First-principles data

When Zn2PbSn [Pm] is calculated with revPBE, the density of states within about 0.2 eV of the Fermi level is 0.408 states/eV per atom and the mean Fermi velocity is 10.95 10⁵ m/s.

When Mo2CoNiP2 [P-62m] (+4.5% shear strain between [0001] and [1-100]) is calculated with PBE (remark: doubtful: the average over energy may be far from the value at the Fermi level itself, and can even change the other way), the density of states within about 0.4 eV of the Fermi level is 0.637 states/eV per atom.

When RuNiSi2 [P21] (+1.6% biaxial strain in the (100) plane) is calculated with LDA, the lowest optical phonon at the zone centre (negative if imaginary) is 136.7 cm⁻¹.

We ran CHGNet 0.3.0 (machine-learned potential) on zinc-blende magnesia (remark: without LO-TO splitting) and found that its highest zone-center phonon is 424 cm-1. As measured, MgO (rocksalt, Fm-3m) has a highest zone-centre phonon of 396 cm⁻¹ (single crystal, 300 K, infrared spectroscopic ellipsometry).

When Sr4As2O [I4/mmm] is calculated with MACE-MPA-0 (machine-learned potential), the volume is 27.9 Å³/atom.

When Pb4AlRuTa2O12 [I4/mmm] is calculated with MACE-MPA-0 (machine-learned potential), the volume is 13.0 Å³/atom.

When YGaSc2Al2N6 [C2] is calculated with PBE, the hole mass (harmonic mean over directions) is 0.649 m_e.

We ran PBEsol on NbVN2 [P-6] (-1.5% equibiaxial strain in (0001)) and found that its density of states within about 0.4 eV of the Fermi level is 0.159 states/eV per atom, its energy relative to the unstrained cell is 10.76 meV/atom and its mean in-plane stress, positive in tension is -12.39 GPa.

We ran r2SCAN on Nb3Ti2Si3 [P63/mcm] (at the lattice parameters of Zr3Ti2Si3) and found that its density of states within about 0.4 eV of the Fermi level is 0.900 states/eV per atom.

We ran SCAN on a two-dimensional (2D) nanosheet of Mo2S3Se (remark: doubtful) and found that its hole mass (harmonic mean over directions) is 0.553 m_e.

We ran PBE+SOC on a two-dimensional (2D) nanosheet of ZrSnSe4 (at the lattice parameters of ZrTiSe4) and found that its density of states within about 0.2 eV of the Fermi level is 0.180 states/eV per atom.

When Na3CrP2O8 [C2/c] is calculated with PBE+U, the lattice constant a is 9.174 Å, the lattice constant b is 5.058 Å, the lattice constant c is 14.05 Å and the β of the conventional cell is 91.30 °. Experiment gives Na3CrP2O8 (C2/c) a = 8.984, b = 4.991, c = 13.829 Å (single crystal, 296 K, single-crystal X-ray diffraction, on the paper's own axes).

We ran LDA on Cu4AuAgSn4 [Pm] and found that its density is 9.751 g/cm³, its mean distance to the nearest neighbour is 2.594 Å, its lattice constant a is 5.303 Å, its lattice constant b is 4.426 Å, its lattice constant c is 7.502 Å and its β of the conventional cell is 90.81 °.

When In3GaP3As [Pmm2] (+2.4% biaxial strain in the (001) plane) is calculated with PW91 (remark: doubtful: the gap is so narrow that the bands may be crossed or inverted), the computed band gap is 0.11 eV.

When MoRu3 [P63/mmc] is calculated with r2SCAN (remark: doubtful), the density of states within about 0.2 eV of the Fermi level is 0.953 states/eV per atom.

We ran PET-OMAD-S (machine-learned potential) on SnSi2 [I-4m2] (-1.5% equibiaxial strain in (001)) and found that its energy relative to the unstrained cell is 3.515 meV/atom and its mean in-plane stress, positive in tension is -1.556 GPa.

When Sn2Si2Ge3C [Cm] (+3% (100) biaxial strain, out-of-plane dimension fixed) is calculated with PBE, the density of states within about 0.2 eV of the Fermi level is 0.193 states/eV per atom, the energy relative to the unstrained cell is 18.28 meV/atom and the mean in-plane stress, positive in tension is 4.117 GPa.

When lead zirconate titanate 50/50 (Pb2ZrTiO6) [Pmm2] is calculated with MACE-MPA-0 (machine-learned potential) (remark: doubtful: it relaxed to a cell whose proportions differ from the given one's by over 8%; without LO-TO splitting), the highest zone-center phonon is 739 cm-1.

When Cd2HfZrO6 [R3] is calculated with PBE, the formation energy is -2.47 eV/atom.

When BaB2ZrO6 [R-3] (+1% equibiaxial strain in (0001)) is calculated with HSEsol, the computed smallest direct gap is 5.902 eV.

When wurtzite CdSe [P63mc] is calculated with r²SCAN+SOC, the volume is 28.8 Å³/atom. As measured, it has a volume of 28.05 Å³/atom (diffraction).

We ran PBEsol on Al2AgCu [P-6m2] and found that its elastic Debye temperature is 322.2 K.

We ran MACE-MPA-0 (machine-learned potential) on Cd2InAl3O8 [Cm] (remark: without LO-TO splitting) and found that its highest zone-center phonon is 646 cm-1.

We ran PBEsol on MgZnPF [P-6m2] and found that its density is 3.396 g/cm³, its mean distance to the nearest neighbour is 2.268 Å, its lattice constant a is 3.929 Å, its lattice constant c is 5.109 Å and its mean distance from the P site to its 5 nearest neighbours is 2.383 Å.

We ran PET-OMat-S (machine-learned potential) on tetragonal barium dioxide (+3% axial strain in the [110] direction) and found that its volume is 17.5 Å³/atom. Measurements on unstrained BaO2 (I4/mmm) find a volume of 16.52 Å³/atom (diffraction).

When NbCo6Ge6 [P6/mmm] is calculated with RPBE, the computed band gap is 0.00 eV.

When NaHgFeF6 [P321] is calculated with r2SCAN, the magnetic moment is 0.18 μB/atom.

We ran PBEsol on indium sulphide (In2S3) [R-3c] (+3% equibiaxial strain in (11-20)) and found that its lattice constant a is 6.667 Å, its lattice constant c is 18.11 Å, its density is 4.804 g/cm³, its mean distance to the nearest neighbour is 2.559 Å, its shortest distance from S to its first shell of neighbours is 2.546 Å and its longest distance from S to its first shell of neighbours is 2.758 Å. In experiments on unstrained In2S3 (I41/amd), the density is 4.63 g/cm³. In experiments on unstrained In2S3 (R-3c), a = 6.561, c = 17.57 Å (diffraction).

When BaCoV3O8 [R-3m] is calculated with r2SCAN, the largest spin moment on one atom is 2.620 μB.

We ran LDA on Ge2VSbTe5 [P3m1] and found that its density of states within about 0.2 eV of the Fermi level is 0.452 states/eV per atom, its spin polarisation near the Fermi level is 91.45 % and its largest spin moment on one atom is 1.967 μB.

We ran HSE06 on matlockite-type calcium hydride bromide (+1% equibiaxial strain in (001)) and found that its computed band gap is 4.96 eV.

We ran r2SCAN on MgZn5O6 [P3m1] (under uniaxial strain of +2% in the [1-100] direction, other dimensions fixed) and found that its computed smallest direct gap is 1.435 eV.